Compound  Symmetry  System  Functional  Remark  Result  experiment
trigonal Al2C2TaZr3  P3m1, #156  -0.75% axial strain in the [0001] direction  CHGNet 0.3.0 (machine-learned potential)  -  atomic volume 16.5 Å3/atom  -
Au3Sn  Pm-3m  -  WC  -  N(E) within ~0.2 eV of E_F 0.365 states/eV per atom  -
tetragonal NaReS4  I4_1/amd, #141  -  SCAN  -  orientationally averaged effective hole mass (harmonic average) 0.609 mₑ  -
hexagonal Cl2IK3  P-6m2, #187  external pressure of 6 GPa  r2SCAN meta-GGA  -  electron effective mass m* 0.44 mₑ  -
triclinic ordered CdSn0.5Ge0.5As2  P1, #1  -  LAK  -  N(E) within ~0.4 eV of E_F 0.116 states/eV per atom  -
trigonal In2OSiTi4  P-3m1, #164  -  r2SCAN meta-GGA  -  atomic volume 16.6 Å3/atom  -
orthorhombic O8PbSrY4  Amm2, #38  -  DFT (PBE)  -  orientationally averaged effective hole mass (harmonic average) 1.873 mₑ  -
orthorhombic BeCTeTi  I2_12_12_1, #24  -  PET-MAD-S 1.6 (machine-learned potential)  doubtful: it relaxed to a cell whose proportions differ from the given one's by over 8%  atomic volume 17.6 Å3/atom  -
tetragonal NbO8Si2Y  I-4, #82  -  DFT (PBE)  doubtful  electron effective mass m* 4.91 mₑ  -
orthorhombic ordered Hf0.5Zr0.5Ta0.5Nb0.5O4  Cmm2, #35  +3% axial strain in the [100] direction  DFT (PBE)  -  E(ε) − E(0) 11.51 meV per atom; axial stress under uniaxial loading (tensile positive) 9.867 GPa  -
monoclinic PbSe2Te2Zn3  Cm, #8  -2.4% isotropic strain within the (010) plane  SevenNet-l3i5+D3(BJ) (machine-learned potential)  -  atomic volume 27.3 Å3/atom  -
tetragonal MoO6Re  P4mm, #99  +3% [100] uniaxial strain, lateral dimensions fixed  r2SCAN meta-GGA  -  N(E) within ~0.2 eV of E_F 0.171 states/eV per atom  -
rhombohedral GeSb2Se4  R-3m, #166  -  DFT (PBEsol)  doubtful: it includes the strain energy of another functional's geometry  E_form -0.09 eV/atom  -
tetragonal BaP2Pd2  P4/mmm, #123  -  PW91  -  computed VBM–CBM gap 0.00 eV  -
SnSi3O8  C2/m  -  rigid-ion Morse (force field)  -  atomic volume 9.2 Å3/atom  -
α-gallium orthophosphate  P3_121, #152  -  MACE-MPA-0+D3(BJ) (machine-learned potential)  -  atomic volume 13.0 Å3/atom  volume = 12.60 Å³/atom (173 K, diffraction)
In4Al2As3Sb3  P3m1  -  PBE+D3  -  atomic volume 30.4 Å3/atom  -
trigonal Al7N8Y  P3m1, #156  -  HSE06@PBE  -  computed VBM–CBM gap 3.81 eV  -
Pb2SO5  C2/m  -1% biaxial strain in the (001) plane  PW91  -  atomic volume 16.1 Å3/atom  unstrained Pb2SO5 (C2/m): volume = 15.39 Å³/atom (diffraction)
Pb2Zr2N3I3  Pmm2  -  DFT (PBE)  -  E_form -0.34 eV/atom  -
rhombohedral Ag2Sn2SrZr  R3m, #160  -0.8% isotropic strain within the (0001) plane  DFT (PBEsol)  -  relative change in the (0001) interplanar spacing 0.851 %  -
trigonal AsIn3P2  P3m1, #156  -  GFN1-xTB (tight binding)  -  atomic volume 27.0 Å3/atom  -
rhombohedral Ge7S3Se4  R3m, #160  R3m site ordering, fraction of unlike pairs = 29%  r2SCAN meta-GGA  doubtful: it includes the strain energy of another functional's geometry  E_form -0.16 eV/atom  -
tetragonal AlCuNi  I4mm, #107  -  DFT (PBEsol)  -  theoretical density 7.048 g/cc; average nearest-neighbor distance ⟨d_NN⟩ 2.454 Å; unit-cell edge length a 2.914 Å; lattice parameter c 8.280 Å; average distance from the Al site to its 12 nearest neighbors 2.597 Å  -